[PBE+D3(BJ)] PdTaNbSe6 (space group Cm), sheet, 1 layer: formation energy = -0.56 eV per atom
[LDA] YTaBr8 (space group P2) (remark: doubtful): hole mass (harmonic mean over directions) = 1.475 m_e
[MACE-MPA-0 (machine-learned potential)] Y2ScInN4(100) slab (space group I-4m2), 9.6 Å thick: surface energy = 0.90 J/m²
[PBEsol] Pt2GeSi (space group P21/m): density of states within about 0.4 eV of the Fermi level = 0.261 states/eV per atom
[PBEsol] chalcopyrite BeSiAs2(110) slab (space group I-42d), 15.1 Å thick: calculated band gap = 0.28 eV
[r2SCAN+rVV10] β-Ga2O3(100) slab, 17.9 Å thick: electron affinity = 4.53 eV [observed: electron affinity = 4 eV (single crystal, (100) face, photoemission spectroscopy)]
[PBEsol] MgAl2Si2, (11-20) film, thickness: approx. 8 Å, indexing: ordered cell, substitution: Sn for outermost Al: density of states within about 0.2 eV of the Fermi level = 0.298 states/eV per atom
[LDA] Sn3Ge3N8 (space group Pm), C atom occupying a N lattice site (site 1 of 8), 6.25% C-doped: net spin moment of the cell = 1 μB, largest spin moment on one atom = 0.734 μB
[LDA+SOC] HfZrSe2Te2 (space group P2/m), sheet, 2-layer slab: work function = 5.22 eV
[PBEsol] Pb2ZrTiO6 (space group P4mm), neutral O vacancy (next to 1 Ti), 30-atom supercell, referenced to the pure elements: formation energy = 5.08 eV
[r2SCAN] SiGe (space group Pm): calculated band gap = 0.61 eV [observed: Si0.5Ge0.5 (alloy, amorphous): optical gap = 1.43 eV (film, hydrogenated a-Si,Ge:H, about 50 at.% Ge, magnetron sputtered, Tauc plot)]
[PBEsol] YSc2N3(001) slab (space group Immm), 4.9 Å thick: mean distance to the nearest neighbour = 2.259 Å, distance between the film's outermost nuclei = 3.244 Å, shortest distance between two atoms = 2.224 Å
[PET-OMat-S+D3(BJ) (machine-learned potential)] TaP2(100) slab (space group C2/m), 7.7 Å thick: surface energy = 2.73 J/m²
[WC] NaCl-type SnAs: formation energy = -0.12 eV per atom
[PBEsol] MgZnO2 (space group Pmn21), Al atom occupying a Zn lattice site, substituted fraction x = 1/8: lattice constant a = 3.259 Å, lattice constant b = 5.471 Å, lattice constant c = 5.545 Å, mean distance from the doped site to its 4 nearest neighbours = 1.802 Å, change in volume per atom = 0.077 %
[SevenNet-0 (machine-learned potential)] Li3LaCSe (space group P3m1): elastic constant C44 = 31.35 GPa, Poisson's ratio (Hill average) = 0.237, longitudinal speed of sound in a polycrystal = 4.923 km/s, transverse speed of sound in a polycrystal = 2.891 km/s, elastic Debye temperature = 378.4 K